compound, space group, case, functional, remark, result, measured
K2SnSe3 (potassium tin selenide), "P-1, #2", "neutral K vacancy defect (6-fold site), 36 atoms per supercell", DFT (LDA), doubtful, calculated largest Eg near the Fermi energy 1.003 eV, -
Al4 As2 Ga1 Sb3, "P1, #1", -, hybrid DFT (HSE06), -, calculated largest Eg near the Fermi energy 1.351 eV; calculated electronic gap between occupied and empty levels 1.351 eV, -
CsCuSe4 (cesium copper selenide), "P212121, #19", "neutral Cs vacancy defect, 48 atoms per supercell", hybrid DFT (HSE06), doubtful, calculated largest Eg near the Fermi energy 1.105 eV, -
RbUO3 (rubidium uranium oxide), "Pm-3m, #221", -, hybrid DFT (HSE06), doubtful, calculated largest Eg near the Fermi energy 3.400 eV, -
orpiment (arsenic(III) sulfide), -, -, DD-RSH-CAM, -, calculated largest Eg near the Fermi energy 3.027 eV; calculated electronic gap between occupied and empty levels 3.027 eV, "band gap = 2.7 eV (monoclinic alpha (orpiment), optical absorption)"
Ca1 Cu1 La1 Se2 Te1, "Cmcm, #63", "neutral Ca vacancy defect, 36 atoms per supercell", hybrid DFT (HSE06), -, calculated largest Eg near the Fermi energy 1.624 eV; calculated electronic gap between occupied and empty levels 0.000 eV, -
Mg2Cd3HgTe6 (magnesium cadmium mercury telluride), "P-4m2, #115", "neutral native Mg interstitial, 24 atoms per supercell", M05-2X, -, calculated largest Eg near the Fermi energy 2.201 eV; calculated electronic gap between occupied and empty levels 2.201 eV, -
Se5 Te1 Zn6, "P31m, #157", "neutral Te-on-Se antisite (site 2 of 2), 36 atoms per supercell", mBJ, -, calculated largest Eg near the Fermi energy 2.506 eV; calculated electronic gap between occupied and empty levels 2.506 eV, -
AgTl3Te2 (silver thallium telluride), "P21/c, #14", "neutral Te-on-Ag antisite, 24 atoms per supercell", hybrid DFT (HSE06), -, calculated largest Eg near the Fermi energy 0.542 eV; calculated electronic gap between occupied and empty levels 0.000 eV, -
Cd3 Hg3 Se2 Te4, "P1, #1", -, DFT (r2SCAN), -, calculated largest Eg near the Fermi energy 0.570 eV; calculated electronic gap between occupied and empty levels 0.570 eV, -
wurtzite-derived beryllium silicon nitride, -, "Co-for-Si substitution, site fraction 1/8", hybrid DFT (HSE06), doubtful: the cell isn't fully relaxed, calculated largest Eg near the Fermi energy 2.599 eV; calculated electronic gap between occupied and empty levels 1.936 eV; M_tot per cell 1 μB; max. atomic spin moment ms 0.962 μB, -
wurtzite silicon carbide, -, "Br-for-C substitution, site fraction 1/36", r2SCAN+D3(BJ)-ATM, -, calculated largest Eg near the Fermi energy 1.964 eV; calculated electronic gap between occupied and empty levels 0.000 eV, "undoped SiC (2H, P63mc): band gap = 3.3 eV (indirect)"
InGa2As3 (indium gallium arsenide), "P-4m2, #115", "neutral In-on-Ga antisite (site 2 of 3), 24 atoms per supercell", DD-r2SCANH, -, calculated largest Eg near the Fermi energy 0.843 eV; calculated electronic gap between occupied and empty levels 0.843 eV, -
Cd8 Se1 Te7, "R3m, #160", -, optB86b-vdW, -, calculated largest Eg near the Fermi energy 0.359 eV; calculated electronic gap between occupied and empty levels 0.359 eV, -
CdHgZn2S4 (cadmium mercury zinc sulfide), "Pm, #6", -, DD-RSH-CAM, -, calculated largest Eg near the Fermi energy 2.307 eV; calculated electronic gap between occupied and empty levels 2.307 eV, -
Ba3SiO5 (tribarium silicate), "I4/mcm, #140", "Zn-for-Si substitution, site fraction 1/4", hybrid DFT (HSE06), -, calculated largest Eg near the Fermi energy 3.929 eV; calculated electronic gap between occupied and empty levels 0.810 eV; M_tot per cell 2 μB; max. atomic spin moment ms 0.435 μB, -
In5Ga3Te4Se4, P3m1, "I substituting for Se (site 2 of 4), 1 in 12", r2SCAN+D3(BJ)-ATM, -, calculated largest Eg near the Fermi energy 0.506 eV; calculated electronic gap between occupied and empty levels 0.000 eV, -
chalcopyrite-type zinc tin phosphide, -, "Pd-for-Sn substitution, site fraction 1/8", r2SCAN+rVV10, -, calculated largest Eg near the Fermi energy 0.692 eV; calculated electronic gap between occupied and empty levels 0.000 eV, "ZnSnP2 (chalcopyrite, I-42d): band gap = 1.45 eV (300 K, direct, undoped)"
Cd2HgZn3S6, Pm, "neutral Hg-on-Cd antisite (site 2 of 2), 24-atom cell", DD-RSH-CAM+SOC, -, calculated largest Eg near the Fermi energy 2.315 eV; calculated electronic gap between occupied and empty levels 2.315 eV, -
Sn3GeO5, P21, "neutral O vacancy (site 4 of 5), 36-atom cell", DFT (r2SCAN), -, calculated largest Eg near the Fermi energy 1.693 eV; calculated electronic gap between occupied and empty levels 1.693 eV, -
Bi1 O6 Sb1 Zn2, "R-3, #148", -, vdW-DF2, -, calculated largest Eg near the Fermi energy 2.288 eV; calculated electronic gap between occupied and empty levels 2.288 eV, -
Ruddlesden–Popper Sr3Ti2O7, "I4/mmm, #139", -, B1WC, -, calculated largest Eg near the Fermi energy 3.246 eV; calculated electronic gap between occupied and empty levels 3.246 eV, "band gap = 3.22 eV (powder, photoelectrochemical photocurrent spectrum)"
cinnabar-type mercury selenide, -, "B-for-Hg substitution, 16.7% B doping", r2SCAN+D4, -, calculated largest Eg near the Fermi energy 0.652 eV; calculated electronic gap between occupied and empty levels 0.000 eV, undoped HgSe (F-43m): band gap = 0.0 eV (zero-gap material)
Li5NbO5 (lithium niobium oxide), "C2/c, #15", "neutral Li vacancy defect (site 1 of 3), 44 atoms per supercell", hybrid DFT (HSE06), "doubtful: the run may have ended in a false, metastable or unconverged electronic or spin state", calculated largest Eg near the Fermi energy 4.508 eV; calculated electronic gap between occupied and empty levels 0.000 eV; max. atomic spin moment ms 0.267 μB, -